Calculated properties

Q: What does LDA give for LiCo₂Sn [Fm3̄m] (remark: doubtful: the average over energy may be far from the value at the Fermi level itself, and can even change the other way)?
A: The density of states within about 0.2 eV of the Fermi level is 0.788 states/eV per atom.

Task: estimate the PBE+rVV10L result for rhombohedral Sb [R-3m] (remark: doubtful).
Answer: density of states within about 0.4 eV of the Fermi level 0.155 states/eV per atom

Task: estimate the PBE result for BiNbO₄ [Cmmm].
Answer: hole mass (harmonic mean over directions) 0.361 m_e

Task: estimate the PBE+D3(BJ) result for ZnTe [P6₄22].
Answer: volume 26 Å³/atom
In experiments on ZnTe (F-43m), the volume is 28.08 Å³/atom (diffraction).

Q: What does PET-OMat-S (machine-learned potential) give for RuNi₃Si₈ [C2/m]?
A: The lowest optical phonon at the zone centre (negative if imaginary) is 89.45 cm⁻¹.

Q: What does rev-vdW-DF2 give for h-BN [P63/mmc] (+5.4% shear strain between [1-100] and [11-20]) (remark: doubtful)?
A: The hole mass (harmonic mean over directions) is 1.097 m_e.

Q: What does PBE give for B2 TiRu ((001) biaxial strain, ε = -1.6%) (remark: without LO-TO splitting)?
A: The highest zone-center phonon frequency is 232 cm-1.

Task: estimate the PBEsol result for a sheet of SnSe2 (on the lattice of SnS2).
Answer: mean distance to the nearest neighbour 2.668 Å, height between the outermost atoms 3.282 Å and mean distance from the Se site to its 3 nearest neighbours 2.668 Å

Task: estimate the PET-OMat-S (machine-learned potential) result for Ti6AlBSb [P-6].
Answer: elastic constant C44 91.24 GPa

Task: estimate the PBE result for MnS [P6₃/mmc] (at 5 GPa).
Answer: lattice constant a 3.394 Å, lattice constant c 5.802 Å, density 4.991 g/cm³, mean distance to the nearest neighbour 2.438 Å, shortest distance from S to its first shell of neighbours 2.438 Å and longest distance from S to its first shell of neighbours 2.438 Å
When MnS (alabandite, Fm-3m) at ambient pressure is measured, the density is 4.053 g/cm³ (calculated from cell, X-ray cell).

Task: estimate the PET-OMat-S (machine-learned potential) result for PtCo₂GaAl₂ [Cmmm] (remark: without LO-TO splitting).
Answer: highest zone-center phonon frequency 366 cm-1

Task: estimate the PBE result for YAlO₃ [R3̄c] (remark: without LO-TO splitting).
Answer: highest zone-center phonon frequency 739 cm-1